First-principles data

* Mn6GaGe (P4/mmm), (100) plane strained biaxially by -2%: r2SCAN magnetic moment 0.41 μ_B/atom
* HfVRuNi (P4mm), at the lattice parameters of HfTiRuNi: TASK (remark: doubtful) magnetic moment 0.55 μ_B/atom
* Heusler MnCo2Ge: PBEsol+SOC magnetic moment 1.25 μ_B/atom [observed: saturation moment per atom 1.27 μB (low temperature compared to Tc, SQUID magnetometry)]
* Hf4Fe4Cu2Rh2AlIn3 (Fmm2), (001) plane strained biaxially by +1%: HSE06 (remark: doubtful) magnetic moment 0.33 μ_B/atom
* YFeNi4 (F-43m): LDA magnetic moment 0.74 μ_B/atom [observed: YFeNi4 (alloy, P6/mmm): saturation moment per atom 0.6667 μB (4 K, magnetometry up to 21 kOe)]
* FeAg3F7 (Cmmm), +1.8% shear strain between [100] and [001]: AM05 magnetic moment 0.37 μ_B/atom
* CsRb2MnO4 (I-42m), at 1 GPa: LDA magnetic moment 0.25 μ_B/atom
* CoNi4Cu3 (P2/m): LDA magnetic moment 0.37 μ_B/atom
* Pb2FeNbO6 (Fm-3m), uniaxial strain ∥ [110]: +0.8%: r2SCAN (remark: not the ground state) magnetic moment 0.50 μ_B/atom
* Sn2MnTe2F2 (P-4m2): r2SCAN magnetic moment 0.00 μ_B/atom
* cubic CaMnO3: PBEsol (remark: not the ground state) magnetic moment 0.60 μ_B/atom
* Sr2CrNbO6 (Fm-3m), magnetic moments reversed on every other (111) plane: PBEsol magnetic moment 0.00 μ_B/atom
* LaNiO2 (P4/mmm): PBEsol+U magnetic moment 0.23 μ_B/atom
* NbCo4Al3 (I4/mmm), +2% biaxial strain in the (001) plane, other dimensions held: PBEsol magnetic moment 0.26 μ_B/atom
* MnI3 (P6_3/mcm): LDA magnetic moment 0.99 μ_B/atom
* UBiTe (P4/nmm), (001) plane strained biaxially by +1%: HISS magnetic moment 0.97 μ_B/atom [observed: unstrained UBiTe (P4/nmm): saturation moment per atom 0.7333 μB (single crystal, along c, 2 K, VSM magnetisation against field)]
* Pu (Fm-3m): LDA (remark: not the ground state) magnetic moment 4.18 μ_B/atom
* Zr2OsCo (R-3m), (110) plane strained biaxially by -1.5%: r2SCAN (remark: not the ground state) magnetic moment 0.00 μ_B/atom
* TiFePt2 (I4/mmm): r2SCAN-L magnetic moment 0.63 μ_B/atom
* Mn2PdFe9 (P4/mmm): r2SCAN magnetic moment 2.26 μ_B/atom
* CrWN2 (Cm): HSE06 magnetic moment 0.00 μ_B/atom
* GdGa2 (P6/mmm), uniaxial strain ∥ [1-100]: +3%: r2SCAN magnetic moment 2.43 μ_B/atom
* MnGe4S5 (I4), spins ferromagnetic: optB88-vdW magnetic moment 0.50 μ_B/atom
* La3FeO6 (Cmc2_1), FM state: optB88-vdW magnetic moment 0.50 μ_B/atom